{"compound": "c-Si", "method": "rev-vdW-DF2", "Hill shear modulus [GPa]": 65.13, "isotropic Young's modulus in the Voigt–Reuss–Hill (VRH) scheme [GPa]": 157.0, "elastic stiffness c11 [GPa]": 155.5, "elastic stiffness c12 [GPa]": 55.58, "elastic stiffness c44 [GPa]": 77.78, "observed": "shear modulus = 66.5 GPa, Young's modulus = 165 GPa, C11 = 165.6 GPa (298 K), C12 = 63.9 GPa (diamond, 300 K), C44 = 80 GPa (cubic, single crystal, 298 K, adiabatic)"}
{"compound": "lonsdaleite Ge", "system": "+3.6% biaxial strain in the (0001) plane", "method": "GFN1-xTB (tight binding)", "strain energy Es [meV per atom]": 25.37, "average of the two in-plane principal stresses (tension taken as positive) [GPa]": 4.267}
{"compound": "RuPtCu2Al8", "space_group": "C222", "system": "-2.25% biaxial strain in the (001) plane", "method": "r2SCAN", "cell volume per atom [Å³/atom]": 14.7}
{"compound": "W5Ge3Si7", "space_group": "Fmm2", "system": "+2.25% biaxial strain in the (001) plane", "method": "PBE", "computed bandgap [eV]": 0.00}
{"compound": "KInClBr", "space_group": "P4mm", "system": "+2% biaxial strain in the (100) plane, other dimensions held", "method": "PBE", "strain energy Es [meV per atom]": 4.112, "average of the two in-plane principal stresses (tension taken as positive) [GPa]": 1.036}
{"compound": "PbB2GeO6", "space_group": "R-3", "method": "PBEsol", "hole conductivity effective mass (directional harmonic mean) [m_0]": 1.858}
{"compound": "Mg2Mn2Nb2O9", "space_group": "P-3c1", "method": "PBE+U", "a [Å]": 5.288, "lattice constant c [Å]": 14.47}
{"compound": "SnHfO2S", "space_group": "P4/mmm", "system": "at 6 GPa", "method": "HSE06@PBE", "computed bandgap [eV]": 1.12}